Computed values

At the r2SCAN0 level, a neutral Cd$_{\mathrm{Hg}}$ center in Cd$_3$HgS$_3$Se (space group #38) (32-atom supercell) shows a calculated maximum gap around the Fermi energy of 2.416 eV and a calculated energy gap between occupied and unoccupied states of 2.416 eV.

According to PBEsol, a neutral Va$_{\mathrm{S}}$ center (site 2 of 4) in Cd$_3$ZnS$_4$ (space group #9) (32-atom supercell) has a calculated maximum gap around the Fermi energy of 1.718 eV and a calculated energy gap between occupied and unoccupied states of 1.718 eV.

According to HSE03, In substituting for Ge in KGeH3 (space group P21/m) (1 in 6) (remark: doubtful) has a calculated maximum gap around the Fermi energy of 1.179 eV.

At the DD-RSH-CAM level, a Mo$_{\mathrm{V}}$ center in Mg$_3$VO$_4$ (space group #221) (1 in every 4 substituted) (remark: doubtful) shows a calculated maximum gap around the Fermi energy of 1.543 eV.

According to r2SCANh, a neutral barium interstitial in Ba₂O₆RuSc (space group Fm3̄m) (simulation box of 30 atoms) (remark: not the ground state; doubtful) has a calculated maximum gap around the Fermi energy of 0.884 eV.

According to HSEsol, a neutral Te$_{\mathrm{i}}$ center in Cd$_5$Zn$_3$Se$_6$Te$_2$ (space group #160) (48-atom supercell) has a calculated maximum gap around the Fermi energy of 0.657 eV and a calculated energy gap between occupied and unoccupied states of 0.657 eV.

According to GW (G0W0@r2SCAN), zircon-type ScVO4 (space group I41/amd) has a calculated maximum gap around the Fermi energy of 4.707 eV and a calculated energy gap between occupied and unoccupied states of 4.707 eV. Measurements on it find an optical gap of 3.49 eV (77 K, lowest band of the luminescence excitation spectrum).

At the r2SCAN+D3(BJ) level, a P$_{\mathrm{Se}}$ center (site 2 of 5) in Ga$_4$Al$_4$Te$_3$Se$_5$ (space group #156) (1 in every 20 substituted) (remark: doubtful: the moment doesn't fit the electron count, so bands are partly filled on this k-mesh) shows a calculated maximum gap around the Fermi energy of 0.919 eV and a calculated energy gap between occupied and unoccupied states of 0.000 eV.

At the DD-r2SCANH level, KAgCdS$_2$ (space group #13) shows a calculated maximum gap around the Fermi energy of 3.719 eV and a calculated energy gap between occupied and unoccupied states of 3.719 eV. Experiment gives KAgCdS2 (alloy, P-3m1) a band gap of 1.92 eV (diffuse reflectance).

According to PBEsol, a neutral O vacancy (3-fold site) in NaC2O2 (space group P21/c) (40-atom cell) has a calculated maximum gap around the Fermi energy of 2.020 eV and a calculated energy gap between occupied and unoccupied states of 2.020 eV.

According to DD-RSH-CAM, Cd substituting for Zn in ZnSeO3 (space group Pnma) (1 in 8) has a calculated maximum gap around the Fermi energy of 6.292 eV and a calculated energy gap between occupied and unoccupied states of 6.292 eV.

According to SCAN+rVV10, a neutral P vacancy (site 2 of 2) in GaAl5N4P2 (space group Cm) (24-atom cell) has a calculated maximum gap around the Fermi energy of 0.458 eV and a calculated energy gap between occupied and unoccupied states of 0.000 eV.

According to WC, akimotoite (MgSiO$_3$) (space group #148) has a calculated maximum gap around the Fermi energy of 6.151 eV and a calculated energy gap between occupied and unoccupied states of 6.151 eV. When MgSiO3 (enstatite, Pbca) is measured, the band gap is 8.8 eV (300 K, normal-incidence specular reflectance).

At the DD-r2SCANH level, SrBi$_2$O$_4$ (space group #12) shows a calculated maximum gap around the Fermi energy of 4.561 eV and a calculated energy gap between occupied and unoccupied states of 4.561 eV.

At the HSE06+D3(BJ) level, C substituting for S in CdI2-type SiS2 (space group P-3m1) (1 in 48) shows a calculated maximum gap around the Fermi energy of 1.683 eV and a calculated energy gap between occupied and unoccupied states of 1.683 eV.

According to HSE06, a neutral Va$_{\mathrm{S}}$ center (site 1 of 4) in HgZn$_2$S$_3$ (space group #146) (24-atom supercell) has a calculated maximum gap around the Fermi energy of 2.247 eV and a calculated energy gap between occupied and unoccupied states of 2.247 eV.